DFT-PBEsol gives LaYRu2Co2B4 (space group #21) (+1.5% [100] uniaxial strain) an atomic volume of 13.6 Å³/atom.

DFT (r2SCAN) gives LiO (space group #136) (P = 10 GPa) an atomic volume of 8.0 Å³/atom. When LiO (P63/mmc) at ambient pressure is measured, the volume is 8.47 Å³/atom (diffraction).

DFT (r2SCAN) gives Tl4IrO4 (space group #12) an atomic volume of 21.4 Å³/atom.

DFT-PBEsol gives CaSn2S3 (space group #139) an atomic volume of 23.4 Å³/atom.

r²SCAN+D3(BJ) predicts that Hf2VSe4Te2 (space group #156) has an atomic volume of 25.6 Å³/atom.

r²SCAN+D3(BJ)-ATM predicts that MgP4O8 (space group #2) has an atomic volume of 12.9 Å³/atom.

DFT (LDA) gives Ti3InB (space group Pm-3m) an atomic volume of 15.3 Å³/atom.

DFT (r2SCAN) gives Sr2OBr2 (space group #72) an atomic volume of 27.5 Å³/atom.

DFT (LDA) gives KIrS2 (space group R3m) (+1.5% uniaxial strain along [0001]) an atomic volume of 19.2 Å³/atom.

DFT-PBEsol gives PbGeSi3 (space group #160) an atomic volume of 23.9 Å³/atom.

DFT-PBEsol predicts that In5Sb3Te3 (space group #25) has an atomic volume of 35.5 Å³/atom.

r²SCAN-L gives ScCuRhSi2 (space group I-4m2) an atomic volume of 15.1 Å³/atom.

DFT (r2SCAN) predicts that NiPd3Si8 (space group #221) has an atomic volume of 15.3 Å³/atom.

DFT-PBEsol predicts that NaPt2Te3 (space group #166) has an atomic volume of 27.2 Å³/atom.

DFT (r2SCAN) gives Ag4Al (space group Immm) (at 10 GPa) an atomic volume of 15.6 Å³/atom.

DFT (r2SCAN) gives NaAlGe (space group F-43m) an atomic volume of 20.9 Å³/atom. In the lab, NaAlGe (P4/nmm) shows a volume of 21.46 Å³/atom (diffraction).

PET-OMat-S (machine-learned potential) predicts that Hf4GaGeC2 (space group #187) has an atomic volume of 16.2 Å³/atom.

r²SCAN+D3(BJ) predicts that Cs2NaIrCl6 (space group #225) (+0.8% [110] uniaxial strain) has an atomic volume of 26.8 Å³/atom.

DFT (r2SCAN) predicts that HfZrO4 (space group #119) has an atomic volume of 14.2 Å³/atom.

hybrid DFT (HSE06) gives BaGeAs2O8 (space group C2/m) an atomic volume of 14.2 Å³/atom.

optB88-vdW gives RhPt2Sn (space group P4/mmm) an atomic volume of 16.5 Å³/atom.

hybrid DFT (HSE06) predicts that Sc2HfZn (space group #123) has an atomic volume of 21.3 Å³/atom.

DFT (r2SCAN) predicts that Y2AuZn (space group #123) has an atomic volume of 22.8 Å³/atom.

PET-OMat-S (machine-learned potential) predicts that Ga2AlN3 (space group Cmc21) has an atomic volume of 11.4 Å³/atom.

optB86b-vdW predicts that AgCdI3 (space group #12) has an atomic volume of 34.8 Å³/atom.

DFT-PBEsol gives Li3RhO4 (space group #65) ((010)-plane biaxial strain: -1%) an atomic volume of 8.6 Å³/atom.

DFT (r2SCAN) predicts that NbNiCuAl (space group #216) has an atomic volume of 13.5 Å³/atom.

mBEEF predicts that GeSi4C5 (space group #119) has an atomic volume of 10.5 Å³/atom.

SevenNet-l3i5 (machine-learned potential) predicts that BaPO3 (space group Fm-3m) has an atomic volume of 12.3 Å³/atom.

DFT-PBEsol gives TaCo2B2 (space group I4/mmm) an atomic volume of 9.4 Å³/atom.

DFT (r2SCAN) gives monoclinic AgCNS (remark: doubtful: it relaxed to a cell whose proportions differ from the given one's by over 8%) an atomic volume of 17.9 Å³/atom. Experimentally, AgCNS (C2/c) has a volume of 18.00 Å³/atom (293 K, diffraction).

SevenNet-l3i5 (machine-learned potential) predicts that Ga2Al3P3Sb2 (space group R3m) has an atomic volume of 24.1 Å³/atom.